Calculated properties

With HSE06 hybrid DFT, we obtain for the Fe-Pd-Al compound FePd2Al3 (space group P-3m1) (remark: not the ground state) a calculated band gap of 0.00 eV.

Calculations on GeF4 (space group I-43m) (at 3 GPa) with rVV10 (remark: without LO-TO splitting) yield a highest zone-center phonon frequency of 709 cm-1.

With HSE06 hybrid DFT, we obtain for SnHg3ZnS5 (tin mercury zinc sulfide) (space group R3m) a calculated band gap of 0.86 eV.

Calculations on PtCu (space group Cmcm) with DFT (PBEsol) yield a volume of 13.3 Å³/atom.

Calculations on Pb4Se3Te (space group Pmmm) with HSE06 hybrid DFT yield a calculated smallest direct gap of 0.619 eV.

With PET-OMat-S (machine-learned potential), we obtain for In3Al4P4As3 (space group R3m) (at 3 GPa) a volume of 23.3 Å³/atom.

Calculations on MgS (magnesium sulfide) (space group R3m) with DFT (PBEsol) (remark: without LO-TO splitting) yield a highest zone-center phonon frequency of 371 cm-1. As measured, MgS (Fm-3m) has a highest zone-centre phonon of 240 cm⁻¹ (infrared spectroscopy).

Calculations on SrCa2TeSe2 (space group Cm) with r2SCAN meta-GGA (remark: doubtful) yield a mean electron effective mass of 0.38 m_e.